HfGeSiN4 (Cm) by optB88-vdW -> formation energy -0.87 eV/atom
DyMn8As2P3 (Pmmn) by DFT (PBE) -> volume 13.5 Å³/atom
SnFe4Ti2C (R-3m) by DFT (PBEsol) -> volume 11.5 Å³/atom
Ti2Sr2P2OF2 (I4/mmm) by BLYP -> formation energy -2.51 eV/atom
AlInSc2O6 (R3), -2% biaxial strain parallel to (0001) by DFT-LDA -> theoretical band gap 3.49 eV
Zn2Fe9Sm (P6_3/mmc) by DFT (PBE) -> volume 13.7 Å³/atom
MgO (Pm-3n) by DFT-LDA -> shear modulus (Hill average) 34.01 GPa, Young's modulus (Hill average) 92.06 GPa, energy relative to the rocksalt structure 232.8 meV/atom [expt.: MgO (Fm-3m): shear modulus 130.8 GPa; MgO (cubic, Fm-3m): Young's modulus 320 GPa]
Al2TaTi (Amm2), +2% biaxial strain parallel to (010) by DFT-LDA -> density of states within about 0.4 eV of the Fermi level 0.676 states/eV per atom
NbTa2Hf3C6 (C2/m) by DFT (PBE) -> density of states within about 0.4 eV of the Fermi level 0.284 states/eV per atom
Ba2PSbO6 (Fm-3m) by DFT (r2SCAN) -> hole mass (harmonic mean over directions) 0.916 m_e
Al2GaP2As (Imm2) by PET-MAD-S 1.6 (machine-learned potential) -> formation energy -0.63 eV/atom
WP (P-6m2), -1.5% biaxial strain parallel to (0001) by PET-OMat-S (machine-learned potential) -> volume 14.3 Å³/atom [expt.: unstrained WP (Pnma): volume 14.39 Å³/atom (diffraction)]